Computed values

We ran LDA+U on Li3VO4 (lithium orthovanadate) (I-42m) and found that its computed band gap is 4.24 eV. When Li3VO4 (Pmn21) is measured, the optical gap is 3.87 eV (single crystal, UV-visible transmission edge). We ran PET-MAD-S 1.6 (machine-learned potential) on gray tin (tin) ((111) biaxial strain, ε = -1%) and found that its volume is 35.2 Å³/atom. When unstrained Sn (Fd-3m) is measured, the volume is 34.19 Å³/atom (diffraction). When Ga5C3N (P6_3mc) is calculated with HSE06, the computed smallest direct gap is 1.306 eV. We ran sX-LDA on ScTaC2 (R3m) and found that its computed band gap is 0.00 eV. When Sc2InAlC (P4/mmm) is calculated with r2SCAN, the energy of formation is -0.62 eV/atom. We ran PBEsol on Zr2NiSi2 (P4/mbm) and found that its elastic constant C33 is 248.6 GPa, its elastic constant C44 is 130.2 GPa, its Poisson's ratio (Hill average) is 0.265, its longitudinal speed of sound in a polycrystal is 6.709 km/s, its transverse speed of sound in a polycrystal is 3.793 km/s and its elastic Debye temperature is 500.9 K. When Ca2O2Cl3 (C2/m) (-3% axial strain along [100] at fixed cross-section) is calculated with r2SCAN, the density of states within about 0.2 eV of the Fermi level is 0.635 states/eV per atom. When Pb2FeNbO6 (P4/mmm) is calculated with r2SCAN, the computed band gap is 0.00 eV. When PbFe0.5Nb0.5O3 (perovskite, Cm) is measured, the band gap is 2.55 eV (powder, UV-Vis spectroscopy).